Computed values

Formula	Symmetry	System	Method	Remark	High-frequency dielectric constant ε_∞	experiment
rutile manganese(II) fluoride	P4_2/mnm, tetragonal	single point on the r2SCAN geometry	HSE	on the structure from r²SCAN	2.29	electronic permittivity 2.25 (rutile, single crystal, along c, infrared reflectivity)